Simulation summary

Within PET-OMAD-S (machine-learned potential), KAg₂PS₄ [I-42m] (keeping the KAg₂SbS₄ lattice) (remark: without LO-TO splitting) is found to have a highest zone-center phonon of 476 cm-1.
CrMoC2 [R-3m] (+1% biaxial strain in the (0001) plane) was studied in DFT-PBE, where its volume equals 9.7 Å³/atom.
WMo5Cr2N8 [Cm] was studied in MACE-MPA-0 (machine-learned potential) (remark: doubtful), where its volume equals 9.6 Å³/atom.
A sheet of Bi₃SbTe₆ (uniaxial strain of +2.4% parallel to the shortest primitive vector, no Poisson relaxation) was studied in DFT-PBE, where its mean distance to the nearest neighbour equals 3.087 Å, its height between the outermost atoms equals 7.454 Å, its shortest distance from Te to its first shell of neighbours equals 2.972 Å and its longest distance from Te to its first shell of neighbours equals 3.305 Å.
lanthanum lutetium titanium oxide (LaLuTi₂O₆) [I-42m] (keeping the LaLuAl₂O₆ lattice) was studied in DFT-r2SCAN, where its mean distance to the nearest neighbour equals 1.990 Å and its mean distance from the Ti site to its 6 nearest neighbours equals 1.914 Å.
Within DFT-PBE, gallium aluminum oxide (GaAlO₃) [P1] (keeping the InAlO₃ lattice) is found to have a calculated smallest direct gap of 1.607 eV. Experiment gives GaAlO3 (alloy, R-3c) a band gap of 6.45 eV (film, XPS energy-loss onset).
Sb₃B₅N₈ [Pmm2] was studied in vdW-DF-cx, where its calculated band gap equals 0.00 eV.
Within DFT-PBEsol, titanium bismuth iron oxide (TiBiFe₂O₆) [R3] ((11-20) biaxial strain, ε_∥ = -3%, ε_⊥ = 0) is found to have a density of states within about 0.2 eV of the Fermi level of 0.737 states/eV per atom, a largest spin moment on one atom of 3.390 μB and a mean in-plane stress, positive in tension of -10.76 GPa.
A sheet of tantalum selenide (TaSe₂) (biaxial strain ε_∥ = +2%) was studied in PBE+SOC, where its density of states within about 0.2 eV of the Fermi level equals 0.739 states/eV per atom.
Within DFT (LDA), ordered Cs₀.₅Na₀.₅Cl [R-3m] (+1.5% isotropic strain within the (0001) plane) is found to have a volume of 29.0 Å³/atom.
La₄N₂S₃ [Pnnm] was studied in PW91 (remark: doubtful: it includes the strain energy of another functional's geometry), where its formation energy equals -1.98 eV/atom.
sodium manganese iron fluoride (Na₂MnFeF₆) [C2/m] was studied in DFT-PBE (remark: not the ground state; without LO-TO splitting), where its highest zone-center phonon equals 417 cm-1.